DFT results

NaCl-type BrNa (-1.5% (110) biaxial strain) was studied in DFT (r2SCAN), where its hole mass (harmonic mean over directions) equals 1.060 m_e, its energy relative to the unstrained cell equals 1.553 meV/atom and its mean in-plane stress, positive in tension equals -0.703 GPa.

Pt3In (Pm-3m) (on the lattice of Ag3In) was studied in DFT-PBEsol, where its electron-phonon coupling constant λ equals 0.633 and its electrons' mean free path at 300 K equals 3.110 nm.

AgCuAl3 (P3m1) was studied in SevenNet-0 (machine-learned potential), where its volume equals 16.6 Å³ per atom.

Ni$_{2}$Si$_{2}$Zr (I4/mmm, tetragonal) was studied in DFT-PBEsol, where its volume equals 13.4 Å³ per atom. Experimentally, Ni2Si2Zr (I4/mmm) has a volume of 13.61 Å³/atom (diffraction).

Within revPBE, As$_{2}$BGa (R3m, rhombohedral) (-1.5% (0001) biaxial strain) is found to have an energy relative to the unstrained cell of 5.005 meV/atom and a mean in-plane stress, positive in tension of -2.821 GPa.

HfN$_{2}$Ti (P$\bar{6}$m2, hexagonal) was studied in DFT-PBEsol, where its volume equals 10.4 Å³ per atom.

Within DFT-PBEsol, O$_{4}$SiSn (Cmmm, orthorhombic) is found to have a volume of 9.9 Å³ per atom.

tetragonal O$_{3}$PbTi (P4mm, tetragonal) (pressure: 15 GPa) was studied in GLLB-SC (remark: doubtful), where its mean electron mass equals 0.82 electron masses.